When AgThPO (space group No. 129) is calculated with DFT-r2SCAN, the calculated direct gap E<sub>g</sub>^dir is 0.48 eV. We ran DFT-HSE06 on Sn<sub>2</sub>Zn<sub>3</sub>ON<sub>4</sub> (space group No. 9) and found that its calculated direct gap E<sub>g</sub>^dir is 1.26 eV. When SnBaAg<sub>2</sub>Se<sub>4</sub> (space group No. 23) is calculated with DFT-HSE06, the calculated direct gap E<sub>g</sub>^dir is 1.23 eV. We ran HSEsol on BeCdPN<sub>3</sub> (space group No. 9) and found that its calculated direct gap E<sub>g</sub>^dir is 4.84 eV, its volumetric mass density is 5.55 g/cm^3 and its E<sub>hull</sub> (compound itself excluded from the hull) is 83 meV atom⁻¹. We ran DFT-PBE on BaI2 (space group Cmce) and found that its calculated direct gap E<sub>g</sub>^dir is 4.13 eV. We ran rev-vdW-DF2 on Tl<sub>2</sub>O (space group No. 166) and found that its calculated direct gap E<sub>g</sub>^dir is 0.46 eV. We ran DFT-HSE06 on TiNa<sub>2</sub>O<sub>3</sub> (space group No. 36) and found that its calculated direct gap E<sub>g</sub>^dir is 5.94 eV. When YNaF<sub>4</sub> (space group No. 141) is calculated with DFT-r2SCAN, the calculated direct gap E<sub>g</sub>^dir is 7.89 eV. We ran DFT-HSE06 on ScYO<sub>3</sub> (space group No. 148) and found that its calculated direct gap E<sub>g</sub>^dir is 6.34 eV. We ran HSEsol on HgMgCs<sub>2</sub>F<sub>6</sub> (space group No. 166) and found that its calculated direct gap E<sub>g</sub>^dir is 5.12 eV, its calculated band gap in the presence of spin-orbit coupling is 5.02 eV, its volumetric mass density is 5.78 g/cm^3 and its E<sub>hull</sub> (compound itself excluded from the hull) is 9 meV atom⁻¹. When LaAsBr6 (space group P3) is calculated with DFT-r2SCAN, the calculated direct gap E<sub>g</sub>^dir is 3.47 eV. When MnNaIO<sub>6</sub> (space group No. 149) is calculated with DFT-r2SCAN, the calculated direct gap E<sub>g</sub>^dir is 2.64 eV. When BaNiO2 (space group I-42d) is calculated with r2SCAN+U, the calculated direct gap E<sub>g</sub>^dir is 2.73 eV. In experiments on CuBiSCl2 (Cmcm), the optical gap is 1.25 eV (at an unstated temperature, by diffuse reflectance, on a polycrystalline sample). We ran DFT-HSE06 on CuBiSCl<sub>2</sub> (space group No. 63) and found that its calculated direct gap E<sub>g</sub>^dir is 1.63 eV. We ran DFT-HSE06 on Hg2AuTe2I (space group C2) and found that its calculated direct gap E<sub>g</sub>^dir is 2.26 eV. When Al<sub>3</sub>Cs<sub>4</sub>F<sub>13</sub> (space group No. 123) is calculated with DFT-HSE06, the calculated direct gap E<sub>g</sub>^dir is 8.11 eV.